Calculated properties

Task: estimate the DFT (PBEsol) result for BaMgO2 (P4/nmm) (remark: without LO-TO splitting).
Answer: ω$_{max}$(Γ) 546 1/cm

Q: What does rev-vdW-DF2 give for IrAsSe (P2$_1$3)?
A: The heat of formation is -0.45 eV/atom.

Q: What does DFT (PBEsol) give for Y$_2$C$_3$N$_6$ (C2/m) (remark: without LO-TO splitting)?
A: The ω$_{max}$(Γ) is 2081 1/cm.

Task: estimate the r2SCAN meta-GGA result for Au5Al (P4/mmm).
Answer: density 16.43 g cm⁻³, nearest-neighbor distance averaged over all atoms 2.794 angstrom, unit-cell parameter a 3.379 angstrom, unit-cell parameter c 8.954 angstrom and Au-site bond length averaged over the 12 nearest neighbours 2.950 angstrom

Q: What does DFT-LDA give for stannite Cu$_2$HgGeS$_4$ (uniaxial strain ε = -2.25% along [110])?
A: The average volume per atom is 18.8 Å³/atom.
As measured, unstrained Cu2HgGeS4 (I-42m) has a volume of 19.84 Å³/atom (diffraction).

Q: What does LC-ωPBE give for MgHg$_5$Se$_4$Te$_2$ (P3m1) (ε$_{biax}$ = -1% in the (0001) plane)?
A: The calculated direct band gap is 4.134 eV, the total energy per atom referenced to zero strain is 1.919 meV per atom and the average in-plane normal stress (+ tensile, − compressive) is -1.039 GPa.

Q: What does r2SCAN+rVV10 give for Au$_2$CrO$_2$ (P-3m1) (ε$_{biax}$ = +1% in the (0001) plane)?
A: The average volume per atom is 13.1 Å³/atom.

Q: What does HSE06+D3 give for HRhS$_2$ (Pmn2$_1$) (ε$_{biax}$ = +1% in the (010) plane) (remark: without LO-TO splitting)?
A: The ω$_{max}$(Γ) is 2676 1/cm.